MgGe₂Sn₂O₅ [Cm, no. 8] by PBEsol => calculated minimum vertical band gap 1.692 eV
tetragonal TiCaO₃ [I4/mcm, no. 140], uniaxially strained by -1.5% along [110] by r2SCAN => calculated minimum vertical band gap 2.766 eV; vs expt.: unstrained TiCaO3 (orthorhombic perovskite, Pnma): smallest direct gap 3.5 eV (Gamma-Gamma, approximate)
IrN2 [P21/c], +1% uniaxial strain along [010], other dimensions held by HSE06 => nearest-neighbor distance averaged over all atoms 1.624 Å, shortest Ir nearest-neighbour distance 2.042 Å, longest Ir–neighbour distance in the first coordination sphere 2.130 Å
Ga₃Rh₄Zr [R3̄m, no. 166], +2% biaxial strain parallel to (0001) by r2SCAN => mean density of states in a window of roughly ±0.2 eV centred on E_F 0.574 states/eV per atom, E_strained − E_unstrained 10.26 meV atom⁻¹, ⟨σ_∥⟩ (tension positive) 5.757 GPa
PbFCl-type LaSF, -0.5% biaxial strain parallel to (001) by PBEsol => lowest optical phonon frequency at Γ (imaginary shown as negative) 90.20 1/cm
Rh4LiGaGe2 [P4/mmm] by PET-OMat-S (machine-learned potential) => compression modulus 167 GPa
WAu8 [I4/mmm] by LDA => mean density of states in a window of roughly ±0.2 eV centred on E_F 0.553 states/eV per atom
PdVN₂ [I4̄2d, no. 122], constrained to the MnPdN₂ lattice by PBEsol => mean density of states in a window of roughly ±0.2 eV centred on E_F 0.643 states/eV per atom
MoWIr6Ge8 [R3], at 8 GPa by SevenNet-l3i5 (machine-learned potential) => cell volume per atom 14.5 A^3/atom
ZrW2 [P63/mmc] by r2SCAN => compression modulus 221 GPa
Ti₄Bi₂NaLiO₁₂ [Amm2, no. 38] by r2SCAN => E_f -2.68 eV/atom
MnTl₂F₄ [I4/mmm, no. 139] by HSE06 => magnetization M 0.71 μB/atom
AsSbSTe₂ [Cm, no. 8] by PBEsol => ρ 6.058 g/cm³, nearest-neighbor distance averaged over all atoms 2.669 Å, length of lattice vector a 17.98 Å, lattice parameter b 4.037 Å, cell parameter along the c axis 7.383 Å, ∠(a, c) of the conventional cell 98.05 deg
Pb₃Sn₅Si₂ [Imm2, no. 44], -4.5% biaxial strain parallel to (010) by r2SCAN => mean density of states in a window of roughly ±0.2 eV centred on E_F 0.179 states/eV per atom, ⟨σ_∥⟩ (tension positive) -3.330 GPa
IrTiGe [P6̄m2, no. 187] by HISS => calculated band gap 0.00 eV; vs expt.: IrTiGe (Pnma): band gap 0 eV (a metal, no gap)
Cu₂Mn₂N [P4/mmm, no. 123] by MACE-MPA-0 (machine-learned potential) (remark: without LO-TO splitting) => highest Γ-point phonon frequency 547 1/cm
GaLu₄Mg₃ [P4/mmm, no. 123] by PET-OMAD-S (machine-learned potential) => compression modulus 52 GPa
MnP-type IrSi [Pnma], +0.5% biaxial strain in the (001) plane by PBEsol => mean density of states in a window of roughly ±0.2 eV centred on E_F 0.438 states/eV per atom, E_strained − E_unstrained 0.732 meV atom⁻¹, ⟨σ_∥⟩ (tension positive) 1.829 GPa
CuTiHf [P4/nmm, no. 129], -1.5% biaxial strain parallel to (110) by PBEsol => calculated band gap 0.00 eV
YNi4Cd [F-43m] by PET-OMat-S (machine-learned potential) => E_f -0.35 eV/atom
MoLi₂F₆ [P312, no. 149], -1% biaxial strain parallel to (0001) by OFR2 => maximum local spin moment 1.665 Bohr magnetons, E_strained − E_unstrained -5.792 meV atom⁻¹, ⟨σ_∥⟩ (tension positive) -0.647 GPa
TiMoTaC3 [P3m1], -2% uniaxial strain along [0001] by MACE-MPA-0 (machine-learned potential) => cell volume per atom 10.5 A^3/atom
In₂AuCuPd₆ [P1̄, no. 2], +1.6% biaxial strain parallel to (001) by HSE06 => calculated band gap 0.00 eV
AgRbC₂N₂ [R3̄m, no. 166] by r2SCAN => calculated band gap 3.96 eV